First-principles data

ordered WS0.5Se1.5 (space group P3m1) by rev-vdW-DF2 => average volume per atom 19.9 Å3/atom
Ge2IrMo (space group P2_1), -1.6% (001) biaxial strain by PW91 => N(E) within ~0.2 eV of EF 0.612 states/eV per atom
WZrS3Se (space group P3m1) by GGA-PBEsol (remark: doubtful: it includes the strain energy of another functional's geometry) => ΔEf -0.97 eV per atom
PbSi5Sn2 (space group Cmm2) by r²SCAN => D_calc 4.750 g/cm³, average nearest-neighbor distance 2.489 Å, lattice constant a 8.247 Å, lattice constant b 8.363 Å, lattice constant c 5.930 Å, mean Pb-site bond distance (CN = 4) 2.695 Å
GaB3N2P2 (space group Pmm2) by GFN1-xTB (tight binding) (remark: doubtful: it relaxed to a cell whose proportions differ from the given one's by over 8%; without LO-TO splitting) => highest optical phonon frequency at Γ 1325 cm-1
Bi2Sb2SnTe7 (space group P3m1) by GLLB-SC => calculated lowest direct bandgap 0.438 eV
Cs2PbSnCl6 (space group P4/mmm) by GGA-PBEsol => hole effective mass (harmonic mean over directions) 0.116 m_0
CHfO6Si (space group P1), +3% (100) biaxial strain by GGA-PBEsol => average volume per atom 12.2 Å3/atom
HfO8SiZn4 (space group I-4) by SevenNet-l3i5+D3(BJ) (machine-learned potential) (remark: without LO-TO splitting) => highest optical phonon frequency at Γ 830 cm-1
Al5NP4 (space group Imm2), +0.8% [010] uniaxial strain by SCAN => calculated E_gap 0.90 eV
Nb2TiVO8 (space group Cm), -2.4% biaxial strain in the (001) plane, other dimensions held by GGA-PBE => magnetic moment per atom 0.17 μ_B/atom
monoclinic barium bismuthate (space group C2/m), -1.2% (010) biaxial strain by r²SCAN => average volume per atom 16.4 Å3/atom [expt.: unstrained BaBiO3 (C2/m): volume = 16.51 Å³/atom (diffraction)]
SrAl2PbO6 (space group P4/mmm) by GGA-PBEsol => ΔEf -2.33 eV per atom
GePt6Si2 (space group P-6), -2% [0001] uniaxial strain by r²SCAN => N(E) within ~0.2 eV of EF 0.188 states/eV per atom, strain energy 1.877 meV per atom, uniaxial tensile stress (negative in compression) -1.981 GPa
SrCaZr2O6 (space group P4/mmm) by GGA-PBEsol (remark: without LO-TO splitting) => highest optical phonon frequency at Γ 802 cm-1
AlBN2 (space group Pmm2) by LDA (remark: doubtful: it includes the strain energy of another functional's geometry) => ΔEf -1.06 eV per atom
ordered CdSe0.5Te0.5 (space group P3m1), +1.5% (0001) biaxial strain by HSE => calculated lowest direct bandgap 0.877 eV
Ni (space group Im-3m) by r²SCAN => N(E) within ~0.2 eV of EF 1.463 states/eV per atom, mean Fermi velocity ⟨vF⟩ 2.981 10⁵ m/s, near-EF spin polarization -80.36 %, max. atomic spin moment ms 0.706 μB [expt.: Ni (Fm-3m): ordered moment = 0.6 μB (for Ni, reduced to saturation at 0 K)]
ordered OsGe0.25Si0.75 (space group R3), +1.5% (11-20) biaxial strain by mBJ => calculated E_gap 0.44 eV
ordered AgTa0.5Nb0.5O3 (space group R-3) by MACE-MPA-0 (machine-learned potential) (remark: without LO-TO splitting) => highest optical phonon frequency at Γ 868 cm-1
K5NiP2 (space group P63/mmc) by GGA-PBE => magnetic moment per atom 0.13 μ_B/atom
PbSe2O5 (space group P21/c) by GGA-PBEsol => hole effective mass (harmonic mean over directions) 1.456 m_0
InTe (indium monotelluride), isolated sheet by MACE-MPA-0 (machine-learned potential) => mean 2D Young's modulus 16.40 N/m
Ga2LaPt3 (space group P6/mmm), +3% (0001) biaxial strain by WC => N(E) within ~0.2 eV of EF 0.413 states/eV per atom, strain energy 24.91 meV per atom, avg. in-plane stress (+ = tension) 6.988 GPa